Formula & Space group & Case & Functional & Remark & Volume per atom [Å^3/atom] & measured \\
\hline
NaAgB$_2$H$_8$ & P3m1 & - & PET-OMAD-S (machine-learned potential) & - & 11.2 & - \\
GeSiO4 & P-3m1 & - & r2SCAN meta-GGA & - & 19.0 & - \\
TiV4Si3 & I4/mcm & -1.2% biaxial strain in the (001) plane & MACE-MPA-0 (machine-learned potential) & - & 13.2 & - \\
orthorhombic V$_2$O$_5$ & Pmmn & +1.5% biaxial strain in the (100) plane & SevenNet-0 (machine-learned potential) & doubtful: it relaxed to a cell whose proportions differ from the given one's by over 8% & 14.8 & unstrained V2O5 (Pmmn): volume 12.91 Å³/atom (diffraction) \\
Heusler LiNi$_2$Sn & - & -2% biaxial strain in the (110) plane & r2SCAN meta-GGA & - & 12.8 & unstrained LiNi2Sn (Fm-3m): volume 13.25 Å³/atom (diffraction) \\
Hf$_2$TiS$_3$Se$_3$ & P3m1 & - & DFT-LDA & - & 20.9 & - \\
WMo$_3$N$_4$ & Imm2 & - & PET-MAD-S 1.6 (machine-learned potential) & - & 10.1 & - \\
ZrTi3Si4 & Pm & +1.2% biaxial strain in the (001) plane & DFT (PBEsol) & - & 15.5 & - \\
Sr$_2$ZrTiO$_6$ & P4/mmm & at 6 GPa & DFT-LDA & - & 12.3 & - \\
PbSi3CGe3 & R3m & at 3 GPa & MACE-MPA-0 (machine-learned potential) & doubtful: it relaxed to a cell whose proportions differ from the given one's by over 8% & 19.5 & - \\
PbSn$_2$Se$_3$ & P$\bar{3}$m1 & -3% uniaxial strain along [0001] & SevenNet-l3i5 (machine-learned potential) & - & 28.4 & - \\
CoNiSnSi & P4mm & -1% biaxial strain in the (001) plane & r2SCAN meta-GGA & - & 13.6 & - \\
BaCuOF & P4/nmm & - & SevenNet-0 (machine-learned potential) & - & 16.3 & - \\
AuAlS2 & P-3m1 & - & MACE-MPA-0 (machine-learned potential) & - & 17.6 & - \\
NiAs-type BaO & - & +0.5% biaxial strain in the (0001) plane & r2SCAN meta-GGA & - & 20.7 & - \\
Li$_2$TiWO$_6$ & R3 & at 3 GPa & DFT (PBE) & - & 10.5 & - \\
IrNi$_2$Cu & Pmmm & - & MACE-MPA-0 (machine-learned potential) & - & 12.2 & - \\
MgNb$_2$O$_6$ & P4$_2$/mnm & - & SevenNet-0 (machine-learned potential) & - & 11.9 & MgNb2O6 (Pbcn): volume 11.31 Å³/atom (diffraction) \\
Zr2NbN3 & P-3m1 & +3.6% biaxial strain in the (11-20) plane & PET-OMAD-S (machine-learned potential) & - & 11.8 & - \\
In$_3$Ga$_3$WO$_{12}$ & R3 & +1% biaxial strain in the (0001) plane & DFT (PBE) & - & 11.9 & - \\
Sn$_2$Ge$_3$Se$_4$Te & I4mm & - & PET-MAD-S 1.6 (machine-learned potential) & - & 25.8 & - \\
In2Al2N3P & Pmm2 & +2.25% biaxial strain in the (001) plane & r2SCAN meta-GGA & - & 15.1 & - \\
WCrO$_6$ & Cmmm & - & PET-OMAD-S (machine-learned potential) & - & 13.7 & - \\
TiSe2 & P42/nmc & - & PET-OMAD-S (machine-learned potential) & - & 20.6 & TiSe2 (P-3m1): volume 21.60 Å³/atom (diffraction) \\
ZrTa2W2Cr & C2/m & - & PET-OMat-S (machine-learned potential) & - & 17.5 & - \\
Ag$_2$CuSn & P3m1 & at 10 GPa & vdW-DF-C09 & - & 16.3 & - \\
Te & P4/mmm & - & DFT-LDA & - & 31.4 & Te (P3121): volume 34.00 Å³/atom (diffraction) \\
RuNi$_2$Si$_6$ & P$\bar{3}$m1 & - & r2SCAN meta-GGA & - & 13.6 & - \\
Mg2Cd3O5 & I-4m2 & at 12 GPa & DFT (PBE) & - & 13.6 & - \\
BiVO4 & P4/nbm & - & DFT (PBEsol) & - & 12.5 & BiVO4 (Pbcn): volume 13.51 Å³/atom (diffraction) \\
InGaAsSb & Pmm2 & -0.75% biaxial strain in the (010) plane & SCAN & - & 28.2 & - \\
Nd$_2$CuS$_4$ & I4/mmm & - & PET-OMat-S (machine-learned potential) & - & 21.4 & - \\